| compound | space group | method | result | experiment |
|---|---|---|---|---|
| Cr2 Cu1 O8 Sr1 | #2 | r²SCAN+U | Cu atomic magnetic moment μ(Cu) 0.72 Bohr magnetons | - |
| YTaCo2 | P4/mmm | r²SCAN | Im ε_inter at ħω = 3 eV 18; Im ε_inter at ħω = 5 eV 10 | - |
| C13H12N4O4 | P21 | r²SCAN+rVV10 shifted to the HSE06 gap | long-wavelength refractive index 1.88; ε∞ 3.55; 589 nm refractive index 2.01; long-wavelength Δn 0.454; birefringence at 589 nm 0.602; Abbe number 7.0 | - |
| Cl4 Cu1 Ga1 | #112 | r²SCAN | G-modulus 7.4 GPa; tensile modulus 19.0 GPa; Poisson ratio 0.28; mass density 3.05 g/cm3; modulus of hydrostatic compression 12.8 GPa; universal elastic anisotropy index 1.5 | - |
| Mg1 Sc1 Sn1 | #62 | r²SCAN | density of electronic states at εF 0.57 per eV per atom | - |
| ThIr3B2 | P6/mmm | r²SCAN | V/N 13.9 Å3/atom | volume = 13.84 Å³/atom (diffraction) |
| C12H12F4O8Zn | P-1 | r²SCAN+rVV10 | average Bader volume per Zn atom 8.9 Å^3; average Bader volume per H atom 4.7 Å^3; average Bader volume per C atom 7.6 Å^3; average Bader volume per O atom 14.9 Å^3; average Bader volume per F atom 15.0 Å^3 | - |
| Ag1 Ge4 Ir1 La2 | #38 | r²SCAN | formation energy from the elements -0.72 eV atom⁻¹ | - |
| Mg2Ir2B | Cmmm | r²SCAN | free-carrier plasma frequency 4.76 eV; RMS Fermi velocity 8.96 ×10⁵ m/s; ρλ 19.7 ×10⁻¹⁶ Ω m²; minimum plasma frequency 3.64 eV; maximum Drude plasma frequency 5.55 eV; ρ0λ along the best axis 15.1 ×10⁻¹⁶ Ω m² | - |
| K2BiPuSe4 | P2/m | r²SCAN+rVV10 | μ0M 0.24 T | - |
| Pt3 Rh1 Zn4 | #123 | r²SCAN | spectral extent of optical hyperbolicity 0.00 eV; average interband ε₂ between 800 and 2500 nm 27 | - |
| Ag1 Fe1 Ge2 O6 | #15 | r²SCAN+U | hole effective mass along the b axis 6.0 mₑ; effective mass of holes at 21° to the ab-plane normal 11 mₑ; hole effective mass at 3° from [10−1] 26 mₑ | - |